{"compound": "hexagonal Ga₂TeSe", "space_group": "No. 187", "system": "at 2 GPa", "method": "PET-OMat-S+D3(BJ) (machine-learned potential)", "atomic volume [A^3/atom]": 26}
{"compound": "CaF2", "space_group": "Fm-3m", "system": "-1% uniaxial strain along [001]", "method": "PBE0@PBE", "calculated lowest direct band-gap energy E_dir [eV]": 10.26, "measured": "unstrained CaF2 (Fm-3m): smallest direct gap 12.1 eV (far-UV reflectance)"}
{"compound": "trigonal InAuBr₂", "space_group": "No. 156", "system": "at the lattice parameters of AgAuBr₂", "method": "PBE+D3(BJ)", "⟨d_NN⟩ [Å]": 2.813, "average In-site bond length (7 nearest neighbors) [Å]": 3.169}
{"compound": "orthorhombic LiBOTe", "space_group": "No. 25", "method": "DFT (PBEsol)", "atomic volume [A^3/atom]": 14}